r²SCAN+rVV10 gives Mo3Ru4Co (Cmm2) an energy of formation of 0.2 eV/atom.

DFT (LDA) gives ZrAu₃S₄ (P4̄3m, No. 215) a volume of 25 Å³/atom.

PET-OMat-S (machine-learned potential) gives Ni₅Sn (Cmmm, No. 65) an energy of formation of -0.1 eV/atom.

DFT-PBEsol predicts that FeCoNi₄ (C2/m, No. 12) has a density of states within about 0.2 eV of the Fermi level of 0.893 states/eV per atom, a spin polarisation near the Fermi level of -62.81 % and a largest spin moment on one atom of 2.657 μB.

rVV10 gives C₈H₆N₂O₂Se₄ (P1̄, No. 2) an energy of formation of -0.1 eV/atom.

DFT-PBEsol predicts that chalcopyrite CuInSe₂ (I4̄2d, No. 122) has a theoretical band gap of 0.0 eV. As measured, it has a band gap of 1.04 eV (chalcopyrite, single crystal, 300 K, spectroscopic ellipsometry).

DFT-r2SCAN predicts that Ca₂Pd₄As₃Sb (P4̄m2, No. 115) has an energy of formation of -0.8 eV/atom.

PBEsol+DMFT predicts that HfZrFe4 (P-3m1) has a largest lasting moment of a d shell in the paramagnet of 0.986 μB, a largest instantaneous moment of a d shell of 2.054 μB and a mass enhancement of the quasiparticles of 2.191.

WC gives WNi7 (P-6m2) a density of states within about 0.2 eV of the Fermi level of 1.003 states/eV per atom.

DFT-r2SCAN gives MgLa₂Co₂ (Cmmm, No. 65) (uniaxial [001] strain of +2.4%) a density of states within about 0.2 eV of the Fermi level of 0.726 states/eV per atom, a spin polarisation near the Fermi level of -22.39 % and a largest spin moment on one atom of 1.364 μB.

PET-MAD-S 1.6 (machine-learned potential) predicts that Cd₅ZnSSe₅ (P3m1, No. 156) has an energy of formation of -0.8 eV/atom.

DFT-HSE06 predicts that Pb₃ZnSSe₃ (Amm2, No. 38) (at a pressure of 0.5 GPa) has a lattice constant a of 4.221 Å, a lattice constant b of 11.46 Å, a lattice constant c of 9.146 Å, a density of 7.179 g/cm³, a mean distance to the nearest neighbour of 2.655 Å and a shortest distance from Pb to its first shell of neighbours of 2.743 Å.

DFT-PBEsol gives K₂SrPbSi₂O₇ (P3, No. 143) an energy of formation of -2.3 eV/atom.

PET-OMat-S (machine-learned potential) gives La2Ni4AlSi3 (P-4m2) a lowest optical phonon at the zone centre (negative if imaginary) of 90.10 cm⁻¹.

DFT-r2SCAN gives Cr₇Ga₃ (C2/m, No. 12) (+4.5% axial strain along [010] at fixed cross-section) (remark: doubtful) a net moment of 1.0 μB/atom.

DFT-r2SCAN predicts that Co3Ge2S2 (R-3m) (+4.5% shear strain between [0001] and [1-100]) has a net moment of 0.1 μB/atom.

DFT (LDA) predicts that Mn4Fe7RhSi4 (P-43m) has a density of states within about 0.4 eV of the Fermi level of 0.877 states/eV per atom, a spin polarisation near the Fermi level of 78.11 % and a largest spin moment on one atom of 2.405 μB.

mBJ gives orthorhombic ZnGeN2 (Pna21) (-1% uniaxial strain along [001]) a hole mass (harmonic mean over directions) of 0.646 m_e.

DFT-HSE06 predicts that W₅Mn₃ (I4/mmm, No. 139) (remark: doubtful) has a bulk modulus of 192 GPa.

PET-OMAD-S+D3(BJ) (machine-learned potential) gives YTa7O19 (P-6c2) (+1% biaxial strain in the (0001) plane) an energy relative to the unstrained cell of 3.230 meV/atom and a mean in-plane stress, positive in tension of 4.197 GPa.

DFT-PBEsol predicts that NbSn₃S₅Se₃ (Cm, No. 8) has an energy of formation of -0.5 eV/atom.

HISS predicts that cubic Mn₃Ga (Fm3̄m, No. 225) has a density of states within about 0.2 eV of the Fermi level of 0.278 states/eV per atom, a spin polarisation near the Fermi level of -6.51 % and a largest spin moment on one atom of 4.613 μB. Experimentally, Mn3Ga (D0_22, I4/mmm) has an ordered moment of 3.29 μB (for Mn, 2b site, total magnitude, tilted 21 deg from c-axis, neutron diffraction).

DFT-r2SCAN gives Ba₂AuS₂Br (R3̄m, No. 166) a density of 4.497 g/cm³, a mean distance to the nearest neighbour of 2.748 Å, a lattice constant a of 5.061 Å, a lattice constant c of 30.75 Å and a mean distance from the S site to its first shell of neighbours of 2.287 Å.

PET-OMAD-S (machine-learned potential) gives Ga5Al2As4P3 (R3m) an energy of formation of -0.4 eV/atom.